Simulation summary

Compound & Space group & Case & Method & Remark & Result & experiment \\
\hline
rock salt potassium bromide & Fm$\bar{3}$m & - & r²SCAN & - & ε$_{inf}$ 2.44 & electronic permittivity = 2.33 (NaCl structure, square of refractive index) \\
Na$_3$WO$_4$Cl & P4/nmm & - & revPBE & - & theoretical E$_g$ (direct) 4.70 eV & - \\
zircon-type ZrSiO$_4$ & - & on the r2SCAN structure & HSE06 with spin-orbit coupling & - & theoretical E$_g$ (direct) 6.73 eV & - \\
rock salt vanadium nitride & - & - & r2SCAN0 & - & cell parameter a 4.196 Å & a = 4.14 Å (cF8) \\
ErSi$_2$ (erbium disilicide) & P6/mmm & - & PBE0 & - & cell parameter a 4.049 Å; length of lattice vector c 3.888 Å & a = 3.79, c = 4.085 Å (AlB2 type) \\
MnPt (platinum manganese) & P4/mmm & - & LDA & - & enthalpy of formation -0.2 eV/atom & - \\
3C-silicon carbide & - & - & LDA & of the electrons alone, at long wavelengths & index of refraction (n) 2.63; refractive index anisotropy (Δn) 0.000 & refractive index = 2.65 (cubic, at 589 nm); SiC (α (4H or 6H)): size of the birefringence = 0.043 (single crystal, at 589 nm) \\
Ti$_2$AlC MAX phase & - & - & r2SCAN+rVV10 & the same as without the splitting, since it is a metal in r²SCAN+rVV10 & maximum phonon frequency at Γ with the non-analytical term correction 655 cm-1 & - \\
YVO4 & I41/amd & - & B3LYP & of the electrons alone, at long wavelengths & index of refraction (n) 1.93; refractive index anisotropy (Δn) 0.178 & refractive index = 1.97 (at 800 nm), size of the birefringence = 0.23 (tetragonal, single crystal, at 589 nm) \\
mullite-type Bi$_2$Fe$_4$O$_9$ & - & - & revTPSS & - & volume 14 Å³ per atom & volume = 13.34 Å³/atom (diffraction) \\
TaCl$_3$ (tantalum trichloride) & C2/m & - & vdW-DF-cx & - & volume 23 Å³ per atom & TaCl3 (Fd-3m): volume = 41.17 Å³/atom (diffraction) \\
C15 ZrZn$_2$ & - & - & HSE06+D3 & - & enthalpy of formation -0.4 eV/atom & formation enthalpy = -148 kJ/mol (298 K) \\
cubic BAs & F-43m & - & HSE & of the electrons alone, at long wavelengths & index of refraction (n) 2.98; refractive index anisotropy (Δn) 0.000 & refractive index = 3.04 (at 908 nm, Fabry-Perot interference) \\
pyrite-type rhodium diselenide & Pa$\bar{3}$ & - & vdW-DF-cx & - & Rh spin moment 0.00 μB & - \\
cubic zinc sulfide & - & - & revPBE & - & polycrystalline shear modulus G 32.3 GPa; Young's modulus of a randomly oriented polycrystal 83.0 GPa; isotropic Poisson ratio ν 0.284; second-order elastic constant C$_{11}$ 90.8 GPa; second-order elastic constant C$_{12}$ 50.4 GPa; second-order elastic constant C$_{13}$ 50.4 GPa & shear modulus = 31.5 GPa (sphalerite, 298 K), Young's modulus = 75 GPa (zincblende), Poisson's ratio = 0.28 (multispectral grade), C11 = 104 GPa (cubic, single crystal), C12 = 65 GPa (cubic, single crystal) \\
wurtzite-derived Zn$_2$PN$_3$ & - & - & OFR2 & - & cell parameter a 9.308 Å; b-axis length 5.438 Å; length of lattice vector c 4.952 Å & a = 9.378, b = 5.477, c = 4.924 Å (powder X-ray diffraction, on the paper's own axes) \\